DFT results

Tl2Cu2SnSe4 (Fmm2, orthorhombic), (110) surface plane, 12.0-Å-thick slab
functional: r2SCAN
IP: 5.25 eV

ZnTe (F-43m), (110) surface, 17.1 Å film
functional: r2SCAN
IP: 5.40 eV
observed: ionisation energy = 5.75 eV ((110) face)

CsLiCdO2 (P-1, triclinic), (010) surface plane, 22.5-Å-thick slab
functional: HSEsol
IP: 4.41 eV

HfSn2S4Se2 (C2/m, monoclinic), two-dimensional structure, 1 ML
functional: HSE12s
IP: 6.71 eV

Lu2Te3 (R-3), (11-20) surface, 14.6 Å film
functional: optB88-vdW
IP: 5.72 eV

Cd6Se5Te (P31m, trigonal), (10-10) surface plane, 6.5-Å-thick slab
functional: r2SCAN
IP: 5.96 eV

In2S3 (Cm), sheet, 2 layers
functional: rVV10
remark: doubtful
IP: 6.59 eV

Pb2CdO2I2 (C2/m, monoclinic), two-dimensional structure, 1 ML
functional: HISS
IP: 6.52 eV

MoSSe (R3m, rhombohedral), two-dimensional structure, number of layers: 4
functional: r²SCAN+D3(BJ)+SOC
remark: doubtful
IP: 4.62 eV

K2NaNbSe4 (I-42m, tetragonal), (100) surface plane, 8.0-Å-thick slab
functional: HISS
remark: doubtful: the cells may differ in a second way, such as a distortion that only some of them made, so their differences needn't come from the stated change
IP: 6.60 eV

Rb2NiSb2 (Cmcm, orthorhombic), (100) surface plane, 14.7-Å-thick slab
functional: PBEsol
IP: 2.69 eV

MnSn2O2Cl2, tellurium substitutional on chlorine in a sheet, 1 of 10 replaced
functional: HSE06
remark: not the ground state
IP: 5.50 eV

AcPtI, bromine substitutional on iodine in a sheet, 5.56% Br substitution
functional: HSE12
remark: doubtful: the step to a band edge, which was taken from another method's bands, may not hold here
IP: 5.07 eV

IrPTe (P2_13, cubic), (001) surface plane, 12.0-Å-thick slab
functional: HISS
IP: 5.49 eV

SnSeTe (Pnma, orthorhombic), (010) surface plane, 8.1-Å-thick slab
functional: HSEsol
IP: 5.26 eV

TiSi2C3 (P3m1, trigonal), (11-20) surface plane, 9.4-Å-thick slab
functional: LDA
IP: 4.88 eV